Computed values

orthorhombic Mn$_{2}$AlAuO$_{6}$ (Pmm2, no. 25), at 5 GPa by GGA-PBEsol → magnetic moment 0.60 μB/atom
Cs2SnGeCl6 (P4/mmm) by WC (remark: doubtful: the gap is so narrow that the bands may be inverted) → effective mass of electrons 0.11 m₀
cubic perovskite lead metastannate, at 9 GPa by GGA-PBE → volume per atom 13.5 Å3/atom [experiment: PbSnO3 (Fd-3m) at ambient pressure: volume 15.39 Å³/atom (diffraction)]
trigonal Pb$_{2}$GeSe$_{3}$ (P$\bar{3}$m1, no. 164), (10$\bar{1}$0) in-plane biaxial strain of +0.5% by GGA-PBEsol → calculated VBM–CBM gap 0.00 eV
trigonal CuAgIrPt (P3m1, no. 156) by GGA-PBE → E$_{form}$ 0.15 eV/atom
tetragonal RuZrPb$_{2}$O$_{6}$ (P4/mmm, no. 123) by GGA-PBE → magnetic moment 0.17 μB/atom
rhombohedral Ti$_{2}$Si$_{3}$C$_{5}$ (R3m, no. 160) by PET-MAD-S 1.6 (machine-learned potential) → volume per atom 11.4 Å3/atom
cubic Y$_{2}$Mg$_{3}$As$_{4}$ (P$\bar{4}$3m, no. 215), (001) in-plane biaxial strain of -0.75% by GGA-PBE → static relative permittivity 12.0
Sn2SSe (Pmn21) by r2SCAN+rVV10 → calculated smallest direct gap 1.290 eV
rock-salt titanium monocarbide by PET-OMat-S (machine-learned potential) → volume per atom 10.2 Å3/atom [experiment: volume 10.13 Å³/atom (diffraction)]
hexagonal ZrMg (P$\bar{6}$m2, no. 187) by GGA-PBEsol (remark: doubtful) → mean Fermi velocity ⟨v$_{F}$⟩ 3.737 10⁵ m/s
ferroelectric CDP, (001) in-plane biaxial strain of -2.4% by GGA-PBEsol → min. optical phonon freq. at Γ (imag. as negative) 35.86 cm⁻¹, ⟨ε$_{∞}$⟩ 2.481, n$_{∞}$ (orientational average) 1.575 [experiment: unstrained CsH2PO4 (P21/m): refractive index 1.508 (at 589 nm, least principal value, optical microscopy)]
Cd2Zn2S3Se (P3m1) by GGA-PBE (remark: doubtful) → static relative permittivity 10.6
monoclinic AlGa$_{2}$PAs$_{2}$ (Pm, no. 6), biaxially strained by +2% in the (001) plane, cell otherwise fixed by SevenNet-0 (machine-learned potential) → strain energy 8.616 meV atom⁻¹, half-trace of the in-plane stress tensor (compression negative) 2.908 GPa
Cu3SbS4 (I-43m) by PET-MAD-S 1.6 (machine-learned potential) → volume per atom 17.6 Å3/atom [experiment: Cu3SbS4 (I-42m): volume 19.55 Å³/atom (diffraction)]
monoclinic NiCo$_{6}$W$_{3}$Nb$_{3}$ (Cm, no. 8) by PET-OMat-S (machine-learned potential) → min. optical phonon freq. at Γ (imag. as negative) 85.12 cm⁻¹
triclinic NbTaS$_{5}$ (P1, no. 1) by r2SCAN+D3(BJ)-ATM → orientationally averaged effective hole mass (harmonic average) 1.626 m₀
rhombohedral Sb (R-3m) by GGA-PBE → a-axis lattice constant 4.377 angstrom, lattice parameter c 11.53 angstrom, ρ$_{calc}$ 6.345 g/cc, average nearest-neighbor distance 2.950 angstrom, shortest Sb nearest-neighbour distance 2.950 angstrom, longest Sb bond length in the first coordination shell 2.950 angstrom [experiment: a = 4.301 Å (A7 (Sb-I), 4 K, X-ray diffraction), density 6.7 g/cm³ (cast)]
trigonal Zn$_{2}$HgCd$_{3}$Te$_{6}$ (P3m1, no. 156), at 3 GPa by PET-MAD-S 1.6 (machine-learned potential) → volume per atom 30.9 Å3/atom
orthorhombic chromium(VI) oxide (Ama2, no. 40), +2% [100] uniaxial strain by r2SCAN+D3(BJ) → volume per atom 14.0 Å3/atom [experiment: unstrained CrO3 (Ama2): volume 14.71 Å³/atom (diffraction)]
tetragonal Sc$_{2}$O$_{2}$Te (I4/mmm, no. 139) by GGA-PBEsol (remark: without LO-TO splitting) → ω$_{max}$(Γ) 557 cm⁻¹
cubic In$_{2}$Cu (Fm$\bar{3}$m, no. 225) by r²SCAN (remark: without LO-TO splitting) → ω$_{max}$(Γ) 154 cm⁻¹
galena (lead sulphide) (Fm$\bar{3}$m, no. 225) by GGA-PBE → volume per atom 27.1 Å3/atom [experiment: volume 25.98 Å³/atom (200 K, diffraction)]
tetragonal PaYO$_{4}$ (I4$_{1}$/amd, no. 141), biaxially strained by +4.5% in the (001) plane, cell otherwise fixed by HSE → calculated VBM–CBM gap 4.04 eV